Au4 Ga1 Sn1 (R3) by PET-OMat-S (machine-learned potential) -> atomic volume 19.9 A^3/atom
N4 Si2 Ti1 (R3m) by PBEsol -> atomic volume 9.2 A^3/atom
ordered In0.75Al0.25N (R3m), (10-10) in-plane biaxial strain of -1% by SevenNet-0 (machine-learned potential) -> atomic volume 14.5 A^3/atom
Co6 Nb3 Ni1 W3 (Cm) by PET-OMat-S (machine-learned potential) -> atomic volume 13.3 A^3/atom
C1 W1 (R3m), (0001) in-plane biaxial strain of -2.4% by rev-vdW-DF2 -> atomic volume 10.1 A^3/atom [experiment: unstrained C1 W1 (P-6m2): volume 10.38 Å³/atom (diffraction)]
ordered PbZr0.5Ti0.5O3 (Amm2), (001) in-plane biaxial strain of +0.75% by SevenNet-0 (machine-learned potential) -> atomic volume 14.4 A^3/atom
wurtzite InSb by PET-OMat-S (machine-learned potential) -> atomic volume 36.5 A^3/atom [experiment: InSb (F-43m): volume 33.98 Å³/atom (diffraction)]
Nb1 Si4 V2 Zr1 (Pmm2), at p = 4 GPa by PBEsol -> atomic volume 14.5 A^3/atom
ordered HgS0.6Se0.4 (I-4m2) by PBEsol -> atomic volume 26.9 A^3/atom
Al1 La1 O6 Pb1 Ti1 (P4/nmm) by MACE-MPA-0 (machine-learned potential) -> atomic volume 11.9 A^3/atom
ordered Sr0.5Ca0.5SnO3 (P4/mmm) by SevenNet-0 (machine-learned potential) -> atomic volume 13.7 A^3/atom
C5 Ge3 Si6 Sn2 (P3m1) by rev-vdW-DF2 -> atomic volume 15.4 A^3/atom
O2 V1 (Pbca) by PET-OMat-S (machine-learned potential) -> atomic volume 10.8 A^3/atom [experiment: O2 V1 (P21/c): volume 9.79 Å³/atom (diffraction)]
Co1 Ni1 Pt2 (P3m1) by EAM (force field) -> atomic volume 13.0 A^3/atom
D023 HfAl3, (100) in-plane biaxial strain of +0.75% by r²SCAN -> atomic volume 17.0 A^3/atom
Co1 Ru1 Si2 (P4mm) by PBE -> atomic volume 12.4 A^3/atom